First-principles data

crystal  space group  lab value  method  V/N [Å³/atom]
SrDy3Si4  Pmmn  -  r2SCAN+rVV10  22.6
WP₆O₉  P6₃/mmc  -  r2SCAN  13.0
Cu₁₆Zn₈HfGe₇S₃₂  P4̄  -  r2SCANh  18.7
CsCu₂VTe₄  Ama2  -  r2SCAN  32.2
Cs₃Bi₂Ta₃O₁₂  P2₁/m  -  r2SCAN+rVV10  20.1
ReB₃O₈  Amm2  -  r2SCAN  12.4
Ag₂InO₂  R3̄m  -  r2SCAN  14.2
CaScPd₆  P4/mmm  -  r2SCAN  16.4
TlLa₄AlTiTa₄O₂₀  P2₁  -  r2SCAN  13.5
Ni8Zn3Ga3Sn10  P2  -  r2SCAN  17.4
V₇Ru₅Pd₄  P4mm  -  r2SCAN  13.9
Ba2Ge2BN  P21/m  -  r2SCAN+rVV10  24.6
Cd₃(SH)S₂Cl  Pm  -  r2SCAN+rVV10  23.5
La₂SnO₂  I4/mmm  -  r2SCAN+rVV10  23.6
Si3O5  P1  -  r2SCAN+U  13.1
MoIr₂  Pnma  -  r2SCAN  14.5
(H₃O)Cd(HCl)I₂Cl  C2/m  -  r2SCAN+rVV10  21.9
Nd5AgCdBi  Fmmm  -  PBEsol  29.2
KHf₄Ta₂N₉  C2/m  -  r2SCAN  15.6
Cs3SiB11H2  Cmcm  -  r2SCAN+rVV10  14.3
chrysoberyl (BeAl₂O₄)  -  volume = 8.14 Å³/atom (diffraction)  r2SCAN+rVV10  8.1
Nb₄N₅  I4̄m2  Nb4N5 (I4/m): volume = 11.28 Å³/atom (diffraction)  r2SCAN  10.5
HfSiSe  P3̄m1  HfSiSe (P4/nmm): volume = 18.27 Å³/atom (diffraction)  r2SCAN+rVV10  20.7
CaPbV₂O₈  I4̄m2  -  r2SCAN  13.1
Pt₇Al  P4/mbm  -  r2SCAN  15.0
FeMoO4  P-1  -  r2SCAN+U+rVV10  13.5
YVRu₂  P4/mmm  -  r2SCAN  16.4
Ti₃CN  P3₁12  -  r2SCAN  11.7
MgSiO3  C2/m  MgSiO3 (Pbca): volume = 10.41 Å³/atom (diffraction)  PBEsol  10.0
MgSi₁₀B₂O₂₄  Cm  -  r2SCAN  18.6
Ni₃Cr₄O₉  C2/c  -  r2SCAN  9.6
TbRu₂P  Pnma  -  r2SCAN  16.0